Calculated properties

| Compound | Symmetry | System | Method | Remark | Result | experimental value |
|---|---|---|---|---|---|---|
| CaSiO3 | P212121 | - | SevenNet-0+D3(BJ) (machine-learned potential) | - | average volume per atom 13.5 Å³/atom | CaSiO3 (P-1): volume = 13.23 Å³/atom (diffraction) |
| α-beryllium oxide | - | - | r²SCAN | - | isotropic aggregate VS 7.385 km/s; Debye temperature from elastic constants 1276 K | transverse speed of sound = 7.279 km/s (wurtzite, 298 K, Hill average from single-crystal constants, ultrasonic pulse), Debye temperature = 1173 K |
| Ti4Pt4Sn3Si | P-43m | - | GGA-PBEsol | - | longitudinal wave velocity of the polycrystalline aggregate 4.928 km/s; isotropic aggregate VS 2.529 km/s; Debye temperature from elastic constants 317.8 K | - |
| In2Ga2As3Sb | P3m1 | pressure: 1.5 GPa | SevenNet-0 (machine-learned potential) | without LO-TO splitting | highest optical phonon frequency at Γ 223 1/cm | - |
| NaSrCaInBr6 | R3 | keeping the NaCaCdInBr6 lattice | HSE03+SOC | - | computed Eg^dir 3.712 eV | - |
| NaLiSn2I6 | R3 | - | HISS+SOC | - | lowest optical phonon frequency at Γ (imaginary shown as negative) 28.11 1/cm | - |
| Mg2Sc2Cu | I4/mmm | - | SevenNet-0 (machine-learned potential) | - | ΔHf -0.15 eV atom⁻¹ | - |
| CaAl2C2 | P-3m1 | - | HSE | - | computed bandgap energy 1.61 eV | - |
| Cd5MgSTe5 | P3m1 | - | HSE | - | computed bandgap energy 1.32 eV | - |
| Co2NiCu3Sn6 | R-3 | - | GGA-PBEsol | - | average volume per atom 17.3 Å³/atom | - |
| L12 Pd3Sn | Pm-3m | - | GGA-PBEsol | - | lattice parameter a 3.975 Å; density ρ 11.58 g/cm^3; mean distance to the closest neighbouring atom 2.811 Å; average distance from Pd to its 12 nearest neighbors 2.811 Å | a = 3.978 Å (ordered Cu3Au type) |
| Mg3Ga | I4/mmm | - | MACE-MPA-0 (machine-learned potential) | - | lowest optical phonon frequency at Γ (imaginary shown as negative) 116.9 1/cm | - |
| PdAuIn2 | Fm-3m | - | BEEF-vdW | - | electronic density of states near the Fermi level (within about 0.2 eV) 0.290 states/eV per atom; mean carrier speed at the Fermi energy 9.694 10⁵ m/s; Voigt–Reuss–Hill shear modulus 8.94 GPa; VRH Young's modulus 25.82 GPa; elastic tensor component C11 82.24 GPa; elastic tensor component C12 74.42 GPa | - |
| YScAs2 | R-3m | - | GGA-PBEsol | - | average volume per atom 21.8 Å³/atom | - |
| SrCaLi2P2 | P-3m1 | - | M05-2X | - | computed bandgap energy 3.96 eV | - |
| PbFe2I6 | C2/m | - | r²SCAN | - | magnetic moment 0.89 μB/atom | - |
| Ta3TeS | Cmcm | - | SevenNet-l3i5 (machine-learned potential) | doubtful: it includes the strain energy of another functional's geometry | energy relative to the composition-weighted average of Ta3Te2 and Ta3S2 in their I4/mmm forms -14.51 meV per atom | - |
| LiAuPbTe2 | P2/c | - | GGA-PBEsol | - | hole effective mass (harmonic mean over directions) 0.374 m_0; Voigt–Reuss–Hill shear modulus 9.64 GPa; VRH Young's modulus 25.97 GPa; largest normal-mode wavenumber at the simulation cell's Brillouin-zone center 252.1 1/cm; Poisson's ratio from the Hill-averaged bulk and shear moduli 0.347; longitudinal wave velocity of the polycrystalline aggregate 2.296 km/s | - |
| TaMnIrNi | Pmmm | - | r2SCAN-L | - | magnetic moment 0.67 μB/atom | - |
| hexagonal lanthana | - | +3% uniaxial strain parallel to [11-20] | GGA-PBEsol | - | static relative permittivity 27.8 | unstrained La2O3 (hexagonal, P-3m1): static permittivity = 30 |
| Zr4RuCu | Cmmm | - | GGA-PBEsol | - | average volume per atom 18.6 Å³/atom | - |
| Al3B2As5 | R3m | keeping the Ga3B2As5 lattice | M06-SX | - | computed Eg^dir 1.396 eV | - |
| TiRuFeGe | F-43m | -1.5% uniaxial strain parallel to [001] | GGA-PBEsol | - | strain energy 3.018 meV per atom; σ_uniaxial (tensile > 0) -5.072 GPa | - |
| MnCo4Ga3 | R-3m | (0001) biaxial strain, ε = -2.4% | r2SCAN+rVV10 | - | average volume per atom 11.1 Å³/atom | - |
| Y2NiAg | Amm2 | +4.5% shear strain between [001] and [100] | HSE | without LO-TO splitting | highest optical phonon frequency at Γ 191 1/cm | - |
| monoclinic WO3 | P21/c | +1% uniaxial strain along [010] | PET-MAD-S 1.6 (machine-learned potential) | - | lowest optical phonon frequency at Γ (imaginary shown as negative) 23.61 1/cm | - |
| BaCd2P2 | P-3m1 | - | GGA-PBEsol | doubtful | direction-averaged optical dielectric constant 13.27; long-wavelength refractive index n∞ averaged over polarisation directions 3.643 | - |
| MnWB4 | Immm | - | HSE | - | magnetic moment 0.76 μB/atom | - |
| chromium monogermanide (CrGe) | P213 | - | rev-vdW-DF2+SOC | - | electronic density of states near the Fermi level (within about 0.2 eV) 0.993 states/eV per atom; largest local magnetic moment (spin contribution) 0.977 μ_B; largest single-atom μ_orb (magnitude) 0.005 μ_B | - |
| LuAgSeTe | R-3m | - | GGA-PBEsol | - | lowest optical phonon frequency at Γ (imaginary shown as negative) 44.43 1/cm | - |
| WCo2Cu | I4/mmm | - | MACE-MPA-0 (machine-learned potential) | - | elastic tensor component C44 155.5 GPa; Poisson's ratio from the Hill-averaged bulk and shear moduli 0.316; longitudinal wave velocity of the polycrystalline aggregate 5.518 km/s; isotropic aggregate VS 2.862 km/s; Debye temperature from elastic constants 416.5 K | - |
| OsB | Immm | - | vdW-DF-C09 | - | average volume per atom 10.5 Å³/atom | - |